- orthorhombic Sn2PbSi5 [No. 35]: MACE-MPA-0 (machine-learned potential) (remark: without LO-TO splitting) top zone-centre optical mode 370 1/cm
- cubic Ag2O [No. 224], uniaxial [110] strain of +0.75%: GGA-PBEsol (remark: without LO-TO splitting) top zone-centre optical mode 569 1/cm [measured: unstrained Ag2O (Pn-3m): highest zone-centre phonon 540 cm⁻¹ (powder, 300 K, far-infrared absorption)]
- Hf5Zr2C7 [I4/mmm]: PET-OMAD-S (machine-learned potential) (remark: without LO-TO splitting) top zone-centre optical mode 614 1/cm
- tiemannite (HgSe): GGA-PBEsol (remark: without LO-TO splitting) top zone-centre optical mode 125 1/cm [measured: highest zone-centre phonon 132 cm⁻¹ (far-infrared reflectivity)]
- purple plague (AuAl2) [Fm-3m], -0.8% uniaxial strain along [001]: PET-OMat-S (machine-learned potential) (remark: without LO-TO splitting) top zone-centre optical mode 239 1/cm
- hexagonal MnGa2SiO6 [No. 187]: PET-OMat-S (machine-learned potential) (remark: without LO-TO splitting) top zone-centre optical mode 856 1/cm
- orthorhombic Sn2GeSiO8 [No. 47]: MACE-MPA-0 (machine-learned potential) (remark: without LO-TO splitting) top zone-centre optical mode 855 1/cm
- trigonal VS2 [No. 164]: rVV10 (remark: without LO-TO splitting) top zone-centre optical mode 414 1/cm [measured: highest zone-centre phonon 390 cm⁻¹ (powder, 5 K, far-infrared absorption in a CsI pellet)]
- SbAlSe2Te, freestanding sheet: PET-OMat-S+D3(BJ) (machine-learned potential) (remark: without LO-TO splitting) top zone-centre optical mode 294 1/cm
- InPbAsI2 [P-6m2]: rVV10 (remark: without LO-TO splitting) top zone-centre optical mode 238 1/cm
- trigonal Li3LaBi2 [No. 164]: GGA-PBEsol (remark: without LO-TO splitting) top zone-centre optical mode 358 1/cm
- AlB2-type YB2: PBE+rVV10L (remark: without LO-TO splitting) top zone-centre optical mode 609 1/cm
- CdV2Se4 [Fd-3m]: MACE-MPA-0 (machine-learned potential) (remark: without LO-TO splitting) top zone-centre optical mode 224 1/cm
- WO3 [Pm-3m], +1% biaxial strain in the (110) plane: GGA-PBE (remark: without LO-TO splitting) top zone-centre optical mode 570 1/cm
- monoclinic IrV3O8 [No. 12]: MACE-MPA-0 (machine-learned potential) (remark: without LO-TO splitting) top zone-centre optical mode 651 1/cm
- trigonal Zr8Mo4CN3 [No. 164]: GGA-PBEsol (remark: without LO-TO splitting) top zone-centre optical mode 552 1/cm